First-principles data

PET-OMat-S (machine-learned potential) run on open-framework silicon (Si24), -2.25% (001) biaxial strain finished: mean atomic volume = 21 Å^3/atom [observed: unstrained Si (Fd-3m): volume = 20.02 Å³/atom (298 K, diffraction)]
r2SCAN+rVV10 run on Al2 As2 Na1 (space group R-3m, no. 166) finished: formation energy per atom = -0.3 eV per atom